Simulation summary

tetragonal LiCr2InF8 (lithium chromium indium fluoride) in I422, tetragonal, +2.4% biaxial strain in the (001) plane by DFT (PBE) -> volume 12.6 A^3/atom
LaPb2NbO6 in P4/mmm by SevenNet-l3i5 (machine-learned potential) -> volume 16.5 A^3/atom
orthorhombic intermetallic HfZrW2Cr2 in Imm2, orthorhombic, -0.8% uniaxial strain along [010] by DFT (PBEsol) -> volume 16.2 A^3/atom
chalcopyrite GaCuS2 in I-42d, tetragonal, -1.2% biaxial strain in the (100) plane by DFT (PBEsol) -> volume 18.4 A^3/atom [observed: unstrained GaCuS2 (I-42d): volume = 18.72 Å³/atom (diffraction)]
tetragonal GaBSb2 in P-4m2, tetragonal by MS2 -> volume 22.8 A^3/atom
cubic MgCdGa4O8 (magnesium cadmium gallium oxide) in F-43m, cubic, -1% uniaxial strain along [110] by GFN1-xTB (tight binding) -> volume 11.5 A^3/atom
CuPt-ordered Ga2AsSb in R3m, rhombohedral by PET-MAD-S 1.6 (machine-learned potential) -> volume 25.8 A^3/atom
tetragonal intermetallic NbNiAl2 in I-4m2, tetragonal, +3% biaxial strain in the (001) plane by DFT (PBE) -> volume 15.2 A^3/atom
orthorhombic CaTi2O5 (calcium titanium oxide) in Cmcm, orthorhombic by DFT-LDA -> volume 14.2 A^3/atom
gamma-Fe2SiO4 in Fd-3m, -1.5% biaxial strain in the (001) plane by DFT (PBE) -> volume 9.9 A^3/atom [observed: unstrained Fe2SiO4 (Fd-3m): volume = 9.98 Å³/atom (296 K, diffraction)]
monoclinic LuGa3O6 (lutetium gallium oxide) in Cm, monoclinic, -1.2% biaxial strain in the (010) plane by SevenNet-0 (machine-learned potential) -> volume 11.9 A^3/atom
hexagonal SnSi5 (tin silicide) in P-6m2, hexagonal by r2SCAN meta-GGA -> volume 22.3 A^3/atom
tetragonal Ga2NP in P-4m2, tetragonal by DFT (PBE) -> volume 16.3 A^3/atom
Sn2Ge2SSe3 in Pm by DFT-LDA -> volume 23.3 A^3/atom
monoclinic intermetallic AgCu4NiSn2 in Pm, monoclinic, -0.8% biaxial strain in the (010) plane by DFT (PBEsol) -> volume 14.2 A^3/atom
orthorhombic BaTiO3 (barium titanium oxide) in Amm2, orthorhombic, -1.5% uniaxial strain along [001] by DFT (PBEsol) -> volume 12.7 A^3/atom [observed: unstrained BaTiO3 (Amm2): volume = 12.87 Å³/atom (diffraction)]